Task: estimate the DFT (r2SCAN) result for AgAuNa₂S₂ in C2/c.
Answer: volume per atom 22.9 Å³ per atom

Q: What does DFT (r2SCAN) give for BaFe₂Se₃ in Amm2?
A: The volume per atom is 25.4 Å³ per atom.
As measured, BaFe2Se3 (Pnma) has a volume of 25.21 Å³/atom (300 K, diffraction).

Q: What does DFT (r2SCAN) give for O₅Ta₂ in C2?
A: The volume per atom is 11.2 Å³ per atom.
Measurements on O5Ta2 (Pmmm) find a volume of 12.73 Å³/atom (diffraction).

Q: What does r²SCAN+rVV10 give for 1144-type As₄CaFe₄K?
A: The volume per atom is 19.6 Å³ per atom.

Q: What does DFT (r2SCAN) give for CoFe2Se4 in C2/m?
A: The volume per atom is 19.6 Å³ per atom.

Task: estimate the DFT (r2SCAN) result for LaNi in Cmcm.
Answer: volume per atom 22.7 Å³ per atom

Q: What does r²SCAN+rVV10 give for BiCrSe₃ in Pnma?
A: The volume per atom is 23.8 Å³ per atom.

Task: estimate the DFT (r2SCAN) result for NiRhO4 in P2/m.
Answer: volume per atom 9.5 Å³ per atom

Q: What does DFT (PBE) give for S₂W in P31m?
A: The volume per atom is 21.7 Å³ per atom.
Experimentally, S2W (R3m) has a volume of 17.74 Å³/atom (diffraction).

Q: What does DFT (r2SCAN) give for Y7Mg3H8 in P4/mmm?
A: The volume per atom is 17.1 Å³ per atom.

Q: What does hybrid DFT (HSE06) give for cotunnite-type H₂Sr in Pnma?
A: The volume per atom is 14.8 Å³ per atom.
Measurements on it find a volume of 14.93 Å³/atom (293 K, diffraction).

Q: What does DFT (PBE) give for MgNi11H6 in P31m?
A: The volume per atom is 8.2 Å³ per atom.

Task: estimate the DFT (r2SCAN) result for NiScSi₂Y in C2/m.
Answer: volume per atom 17.5 Å³ per atom

Q: What does DFT (r2SCAN) give for InIr₃S₆ in P2?
A: The volume per atom is 17.1 Å³ per atom.

Task: estimate the DFT (r2SCAN) result for EuO₅TiY in P2₁/m.
Answer: volume per atom 13.7 Å³ per atom

Task: estimate the r²SCAN+rVV10 result for CuNiS4 in P21/c.
Answer: volume per atom 15.4 Å³ per atom